First-principles data

Within HSE06 hybrid DFT, Ba3Fe2O6 (space group I4/mmm) is found to have a theoretical Eg^dir of 3.17 eV and a theoretical band gap including spin-orbit coupling of 2.98 eV. In the lab, TaS2 (hexagonal, P63/mmc) shows a density of 6.86 g/cm³. In the lab, TaS2 (phase not stated) shows a cohesive energy of 5.87 eV per atom. Within r2SCAN+rVV10, 3R-TaS2 (space group R3m) is found to have a density ρ of 6.91 g/cm3, an E_hull (compound itself excluded from the hull) of -12 meV/atom, a cohesion energy of 6.00 eV per atom and a N(EF) of 0.59 per eV per atom. As measured, ZrO (Fm-3m) has a volume of 12.33 Å³/atom (diffraction). Within DFT (PBEsol), hexagonal zirconium(II) oxide (space group P-62m) is found to have a volume per atom of 12.6 Å³ per atom. ScPtCd (space group Cmcm) was studied in r2SCAN meta-GGA, where its B0 equals 115 GPa. Within r2SCAN meta-GGA, Ti4V7ReO28 (space group R3) is found to have a density ρ of 3.08 g/cm3, an E_hull (compound itself excluded from the hull) of 37 meV/atom and a cohesion energy of 6.11 eV per atom. Within r2SCAN+rVV10, Ca2SeS (space group I-42d) is found to have an E_f of -2.06 eV per atom. La5Bi3 (space group P63/mcm) was studied in r2SCAN+rVV10, where its B0 equals 55 GPa. Within r2SCAN+D4, Nb3SiTe6 (space group Pnma) is found to have a B0 of 37 GPa. Within HSE06 hybrid DFT, wurtzite-derived Zn3MoN4 is found to have an E_f of -0.23 eV per atom. Within r2SCAN meta-GGA, MnCo3B4 (space group P21/m) is found to have a density ρ of 7.32 g/cm3, an E_hull (compound itself excluded from the hull) of 31 meV/atom, a cohesion energy of 5.57 eV per atom and a N(EF) of 0.25 per eV per atom. Within HSE06 hybrid DFT, MnAu3(IO3)6 (space group P-1) is found to have a theoretical VBM–CBM gap of 1.38 eV. Within a fit to the RPA's screening (on r2SCAN's bands), GaSe2 (space group P-1) is found to have a screening wave vector of 1.19 Å⁻¹. a Ba2GaAl(100) slab (space group Cmcm) was studied in r2SCAN meta-GGA, where its r²SCAN adsorption energy of F equals -2.964 eV. Within HSE06 hybrid DFT, B1 lead sulphide is found to have a HSE06 hole complexity factor of 3.6, a hole mass mh along the lowest-mass direction with the HSE06 hybrid functional of 0.10 mₑ, a HSE06 hole effective mass along the heaviest direction of 0.10 mₑ, a minimum same-k energy spacing between the topmost valence band and the next near the valence band maximum in HSE06 of 2.05 eV, an assured p-type complexity factor at the HSE06 level of 3.6 and an assured HSE06 hole DOS effective mass of 0.24 mₑ. Within r2SCAN meta-GGA, MnCo5 (space group P-3m1) is found to have a G-modulus of 101 GPa and a Young's modulus of 256 GPa. Within r2SCAN+rVV10, Rh4GeSb3 (space group Pm) is found to have an E_f of -0.55 eV per atom. Nd2NI3 (space group C2/m) was studied in HSE06+D3, where its E_f equals -1.66 eV per atom. Within r2SCAN meta-GGA, ScFeCo2 (space group R-3m) is found to have a largest local moment of 2.80 μ_B, a μ_0M_s of 1.04 T, a magnitude of the spin polarisation of the Fermi-level density of states of 55 % and an energy of the lowest non-ferromagnetic order relative to the ferromagnetic state of 143 meV per magnetic atom. In the lab, GdCrO3 (Pnma) shows a density of 7.662 g/cm³ (perovskite, from unit-cell volume). Within r2SCAN meta-GGA, perovskite gadolinium orthochromite is found to have a density ρ of 7.67 g/cm3, an E_hull (compound itself excluded from the hull) of -76 meV/atom and a cohesion energy of 6.36 eV per atom. Within r2SCAN+rVV10, a silicon monotelluride(010) slab (space group Cmc21) is found to have a depth of the conduction band minimum below the vacuum level in semilocal DFT of 4.02 eV and a semilocal ionisation potential IP = E_vac − EV of 4.67 eV. a platinum digermanide(101) slab (space group Pnnm) was studied in r2SCAN meta-GGA, where its work function φ equals 4.71 eV. Within HSE06 hybrid DFT, Sr3ZrSn12O16 (space group P1) is found to have a theoretical Eg^dir of 0.81 eV. Experimentally, CaO (Fm-3m) has a band gap of 7.0 eV. Within HISS, rock-salt calcia is found to have a theoretical HISS band gap of 6.19 eV and a theoretical excess of the smallest direct bandgap over the fundamental bandgap at the HISS level of 0.44 eV. gamma-YDS was studied in r2SCAN meta-GGA (remark: without LO-TO splitting), where its maximum zone-center phonon frequency (no LO-TO splitting) equals 1126 cm-1.